DFT results

HSE06 run on CsRbBr2F2 in I4mm, (100) surface, 8.3 Å film finished: computed smallest direct gap = 3.075 eV
HISS run on CaITeTl in R3m, 2D sheet, number of layers: 2 finished: computed smallest direct gap = 1.379 eV
HSE06 run on F4K2Pd in C2/m, (110)-oriented surface, 10.0-Å-thick slab finished: computed smallest direct gap = 4.336 eV
HSE06+D3(BJ) run on GaSe in C2/m, 2D sheet, 1 layer thick finished: computed smallest direct gap = 2.974 eV; vs expt.: bulk GaSe (phase not stated): smallest direct gap = 2.02 eV (single crystal, 298 K)
HSE06 run on SeZn in R3m, (11-20)-oriented surface, 4.0-Å-thick slab finished: computed smallest direct gap = 3.569 eV; vs expt.: bulk SeZn (F-43m): band gap = 2.8 eV (bulk)
PBEsol run on hexagonal La2O3 in P-3m1, (10-11)-oriented surface, 8.9-Å-thick slab finished: computed smallest direct gap = 1.404 eV; vs expt.: La2O3 (C-form, Ia-3): optical gap = 5.6 eV (film, onset of strong absorption, UV absorption edge)
HSE06 run on MgTe3Zn2 in Cc, (010)-oriented surface, 13.2-Å-thick slab finished: computed smallest direct gap = 2.751 eV
SCAN+rVV10 run on CsPbCl2Br in P4/mbm finished: computed smallest direct gap = 2.279 eV; vs expt.: CsPbCl2Br (alloy, Pnma): band gap = 2.88 eV
r2SCAN+rVV10 run on AsGa3P2 in C2/m finished: computed smallest direct gap = 1.234 eV
PBEsol+D3 run on ClLaO2Pb in P2_1/m, (001)-oriented surface, 15.8-Å-thick slab finished: computed smallest direct gap = 3.155 eV
LDA run on CaBi2O4 in C2/m, (001) surface, 18.3 Å film finished: computed smallest direct gap = 2.046 eV
vdW-DF3-opt1 run on AsGa3In2Sb4 in Imm2, (100)-oriented surface, 8.7-Å-thick slab finished: computed smallest direct gap = 0.515 eV